Li2MgZrO4 (Imm2) by HSE06 => calculated band gap 4.78 eV
Na20Ag4Ge8PoSe27 (P1) by HSEsol => calculated band gap 1.91 eV
Pb18Ti5WO36 (Cm) by HSE06 => calculated band gap 1.07 eV
Ni3Ca4O10 (#14) by HSE06 => calculated band gap 2.30 eV
Ba3Hf2O7 (I4/mmm) by DD-RSH-CAM with spin-orbit coupling => calculated band gap 6.41 eV
ScLuAs2 (#166) by r²SCAN => calculated band gap 0.00 eV
Ce12CsO24 (#164) by r²SCAN => calculated band gap 0.00 eV
Na8GdGa6Ge5O24(CH4)(BH4) (#3) by HSE06 => calculated band gap 4.67 eV
Ru3ErSi2 (#74) by r²SCAN (remark: 4f levels left out) => calculated band gap 0.00 eV
Ga2AgTi7 (#123) by GGA-PBEsol => calculated band gap 0.00 eV
VTa2Se2S4 (#8) by r²SCAN+rVV10 => calculated band gap 0.52 eV
CuMg4V3O12 (I-42d) by HSE06 => calculated band gap 2.58 eV
InNa5O4 (#59) by DD-r²SCANH with spin-orbit coupling => calculated band gap 5.04 eV
W12RuMg11O48 (#3) by r²SCANh => calculated band gap 1.79 eV
TaZn2Cu3O6 (#12) by HSEsol => calculated band gap 2.96 eV
Ag32TlLi7F40 (#1) by r²SCAN => calculated band gap 0.82 eV
CuBS2 (#33) by HSE06 => calculated band gap 2.90 eV [expt.: CuBS2 (I-42d): band gap = 3.61 eV (powder, UV-Vis diffuse reflectance)]
AlTlTeO6 (#150) by HSE06 => calculated band gap 2.76 eV
Al3In11GdNaF24 (#65) by HSE06 => calculated band gap 2.74 eV
Ta6SeS2 (#59) by r²SCAN+rVV10 => calculated band gap 0.00 eV
Ta3SeI4Br3 (P63mc) by r²SCAN+rVV10 => calculated band gap 0.99 eV
Nb3AuLa12O28 (#6) by HSE06 => calculated band gap 2.74 eV
NbZrBaKO6 (#216) by DD-RSH-CAM with spin-orbit coupling => calculated band gap 4.68 eV
Li2LaInSe4 (I-42m) by DD-RSH-CAM with spin-orbit coupling => calculated band gap 2.63 eV
HfK2GeO5 (#63) by HSE06 => calculated band gap 5.60 eV
BiY3Rb4O8 (#194) by HSE06 => calculated band gap 3.81 eV
ZnCuNaSiS4 (#82) by HSE06 => calculated band gap 3.11 eV
CaTcSiO5 (C2/c) by HSE06 => calculated band gap 2.88 eV
Cd2RuH6 (#148) by r²SCANh => calculated band gap 3.88 eV
Na3Y4AgSe2S6 (R-3m) by HSE06 => calculated band gap 2.87 eV
AgCa3O (#221) by r²SCAN => calculated band gap 0.00 eV
MoWSe4 (#40) by HSE06 => calculated band gap 1.68 eV [expt.: Mo0.5W0.5Se2 (monolayer, P63/mmc): optical gap = 1.65 eV (monolayer, 12 K, photoluminescence)]